Computed values

Calculations on cubic intermetallic HfCo2 in Fd-3m, cubic with PET-OMat-S (machine-learned potential) yield an E_f of -0.38 eV/atom. Experimentally, it has a formation enthalpy of -0.408 eV per atom (by direct synthesis calorimetry). With SevenNet-0 (machine-learned potential), we obtain for rhombohedral sodium lithium fluoride (Na4LiF5) in R-3m, rhombohedral an E_f of -2.73 eV/atom. Calculations on orthorhombic lithium cobalt tin sulfide (Li2CoSnS4) in Fmm2, orthorhombic with SCAN (remark: doubtful: it includes the strain energy of another functional's geometry) yield an E_f of -0.92 eV/atom. With PBE+D3(BJ), we obtain for trigonal Ga4SeS3 in P3m1, trigonal an E_f of -0.67 eV/atom. Calculations on tetragonal lithium indium oxide (LiInO2) in P4/mmm, tetragonal with rev-vdW-DF2 yield an E_f of -1.52 eV/atom. With DFT-PBEsol, we obtain for monoclinic magnesium mercury oxide (MgHg3O4) in Pm, monoclinic an E_f of -0.83 eV/atom. With PET-OMat-S (machine-learned potential), we obtain for monoclinic titanium niobium tantalum carbide (TiNb2TaC4) in P2/m, monoclinic an E_f of -0.67 eV/atom. Calculations on rhombohedral titanium niobium tantalum silicide (Ti2NbTa2Si5) in R3m, rhombohedral with PBE+SOC (remark: doubtful: it includes the strain energy of another functional's geometry) yield an E_f of -0.25 eV/atom. With DFT (LDA), we obtain for Mo3Mn3Sn2 in Pm an E_f of 0.16 eV/atom. With revTPSS, we obtain for Cs2HfF6 in P-3m1 (remark: doubtful: it includes the strain energy of another functional's geometry) an E_f of -3.44 eV/atom. Calculations on rhombohedral ScLuBiAlO6 in R3, rhombohedral with DFT-PBE yield an E_f of -2.68 eV/atom. With DFT-PBE, we obtain for tetragonal bismuth ruthenium oxide (BiRuO3) in P4mm, tetragonal (remark: doubtful: it includes the strain energy of another functional's geometry) an E_f of -0.76 eV/atom. With r2SCAN+D3(BJ), we obtain for rhombohedral NaGaSeTe in R3m, rhombohedral an E_f of -0.17 eV/atom. With SevenNet-l3i5 (machine-learned potential), we obtain for rhombohedral indium aluminum phosphide (In4AlP5) in R3m, rhombohedral an E_f of -0.29 eV/atom. With DFT (LDA), we obtain for monoclinic CrZnSSe in Cm, monoclinic (remark: not the ground state; doubtful: it includes the strain energy of another functional's geometry) an E_f of -0.43 eV/atom. With DFT-r2SCAN, we obtain for monoclinic CoNiGeSi in Pm, monoclinic (remark: doubtful: it includes the strain energy of another functional's geometry) an E_f of -0.30 eV/atom. With PBE+U, we obtain for cubic lithium chromium manganese oxide (LiCr4Mn3O12) in Im-3, cubic an E_f of -2.10 eV/atom. With PET-OMat-S (machine-learned potential), we obtain for GePbCSn in Pmm2 an E_f of 0.77 eV/atom. Calculations on YScAlN3 in P21 with SevenNet-l3i5 (machine-learned potential) yield an E_f of -1.55 eV/atom. With rev-vdW-DF2, we obtain for W2S3Te in P3m1 an E_f of -0.68 eV/atom. With r2SCAN+rVV10, we obtain for triclinic Ge2SSe in P1, triclinic an E_f of -0.27 eV/atom. Calculations on WMoGe2Si2 in Cm with SevenNet-l3i5 (machine-learned potential) yield an E_f of -0.22 eV/atom. With PW91, we obtain for orthorhombic intermetallic W5Ta in Cmmm, orthorhombic an E_f of -0.04 eV/atom. With SevenNet-0+D3(BJ) (machine-learned potential), we obtain for In4S3Se3 in P2/m an E_f of -0.59 eV/atom.